Calculated properties

crystal & symmetry & system & theory & remark & result & measured \\
\hline
cubic AuYSr$_2$O$_6$ & Fm-3m & at the lattice parameters of Ba$_2$YAuO$_6$ & DD-r²SCANH & - & computed bandgap 3.83 eV & - \\
orthorhombic Al$_3$InP$_3$Sb & Pmm2 & - & PET-MAD-S 1.6 (machine-learned potential) & - & θ$_D$^el 363.4 K & - \\
tetragonal copper aluminum oxide & I-42d & - & vdW-DF2 & - & E$_f$ -2.31 eV per atom & - \\
orthorhombic GaZnTiIn & Pmmm & - & HSE & - & volume per atom 16.8 A^3/atom & - \\
orthorhombic RhV & Cmmm & biaxially strained by +3% in the (100) plane & HSE & - & computed bandgap 0.00 eV & - \\
tetragonal SrBaNa$_2$P$_2$ & P-4m2 & - & HSE & without LO-TO splitting & highest phonon wavenumber at q = 0 (without LO–TO splitting) 228 cm^-1 & - \\
orthorhombic BiSnHgP & I2$_1$2$_1$2$_1$ & - & HSE & - & volume per atom 31.0 A^3/atom & - \\
tetragonal Sc$_2$CaSe$_4$ & I422 & - & HLE17 & - & hole effective mass m$_h$* harmonically averaged over directions 1.105 mₑ & - \\
VWCN & P3m1 & +1.6% uniaxial strain along [11-20], other dimensions held & r²SCAN & doubtful & intrinsic resistivity at 300 K 26.5 μΩ-cm & - \\
Ti2Au3 & C2/m & - & HSE & doubtful; without LO-TO splitting & highest phonon wavenumber at q = 0 (without LO–TO splitting) 230 cm^-1 & - \\
beta-tellurium trioxide & - & - & r²SCAN & doubtful: two programs disagree under PBEsol & computed bandgap 1.94 eV & band gap = 3.25 eV (VF3-type rhombohedral (phase I, beta-TeO3), powder) \\
tetragonal Al$_4$InN$_5$ & I-4 & - & evGW0@r²SCAN & - & computed smallest direct gap 4.548 eV & Al0.8In0.2N (alloy, P63mc): band gap = 4.44 eV (film, in the basal plane, 300 K, spectroscopic ellipsometry) \\
trigonal Nb$_3$Ge$_2$Sn & P3m1 & - & PET-OMat-S (machine-learned potential) & without LO-TO splitting & highest phonon wavenumber at q = 0 (without LO–TO splitting) 254 cm^-1 & - \\
trigonal MoVZr & P3m1 & - & HSE & - & E$_f$ 0.11 eV per atom & - \\
tetragonal ReTa$_5$ & P4/mmm & - & r²SCAN & - & computed bandgap 0.00 eV & - \\
hexagonal Zn$_5$Ga & P-6m2 & - & SevenNet-l3i5 (machine-learned potential) & - & E$_f$ 0.01 eV per atom & - \\
tetragonal InPd$_2$W & P4/mmm & - & HSE12s+SOC & - & volume per atom 16.0 A^3/atom & - \\
monoclinic ZrSiN$_2$O & Cc & - & GGA-PBEsol & - & computed smallest direct gap 3.361 eV & - \\
monoclinic Bi$_2$S$_2$ICl & Pm & - & RPA@r²SCAN & - & mixing energy relative to BiSCl and BiSI in the P3m1 structure 2.572 meV atom⁻¹ & - \\
CuHg2AlS4 & I-4 & - & GGA-PBEsol & doubtful: the gap is so narrow that the bands may be inverted & electron band mass 0.05 mₑ & - \\
cubic Al$_3$Rh & Pm-3m & - & LDA (VWN) & - & DOS within ~0.2 eV of E$_F$ 0.306 states/eV per atom; ⟨v$_F$⟩ 6.485 10⁵ m/s & - \\
laitakarite (Bi$_4$Se$_3$) & - & ε_[1-100] = -3%, uniaxial & r²SCAN+D3(BJ) & - & volume per atom 30.5 A^3/atom & unstrained Bi4Se3 (R-3m): volume = 30.08 Å³/atom (diffraction) \\
IrAl2 & P-62m & - & GGA-PBEsol & - & computed bandgap 0.00 eV & - \\
orthorhombic In$_5$As$_4$Sb & Imm2 & - & r²SCAN & - & volume per atom 29.8 A^3/atom & - \\
cubic Al$_2$CuPd & Fm-3m & - & DFT-LDA & without LO-TO splitting & highest phonon wavenumber at q = 0 (without LO–TO splitting) 292 cm^-1 & - \\
monoclinic In$_2$Ga$_2$As$_2$PSb & P2 & - & r²SCAN+SOC & - & E$_f$ -0.33 eV per atom & - \\
monoclinic gadolinium pyrosilicate & C2/m & at 20 GPa & PET-OMat-S (machine-learned potential) & without LO-TO splitting & highest phonon wavenumber at q = 0 (without LO–TO splitting) 1052 cm^-1 & - \\
cubic PdMoTiHf & F-43m & - & PET-OMat-S (machine-learned potential) & - & Voigt–Reuss–Hill shear modulus 63.39 GPa; aggregate Young's modulus Y (VRH) 168.2 GPa; C11 254.1 GPa; C12 115.7 GPa; C44 59.79 GPa; Poisson's ratio (Voigt–Reuss–Hill average) 0.327 & - \\
rhombohedral Ca$_4$N$_2$ClI & R-3m & biaxially strained by +1.2% in the (11-20) plane & r²SCAN & - & volume per atom 21.2 A^3/atom & - \\
SnIn4S7 & P-3m1 & - & r²SCAN+rVV10 & without LO-TO splitting & highest phonon wavenumber at q = 0 (without LO–TO splitting) 290 cm^-1 & - \\
orthorhombic AlSc$_6$N$_7$ & Immm & biaxially strained by +1.6% in the (001) plane & GGA-PBEsol & - & total energy per atom referenced to zero strain 8.332 meV atom⁻¹; half-trace of the in-plane stress tensor (compression negative) 7.557 GPa & - \\
tetragonal H$_8$N$_2$IBr & P4mm & - & r²SCAN+D3(BJ) & - & maximum phonon frequency at Γ (simulation cell) 3257 cm^-1; mixing energy relative to H$_4$NI and H$_4$NBr in the P4/nmm structure 4.688 meV atom⁻¹ & - \\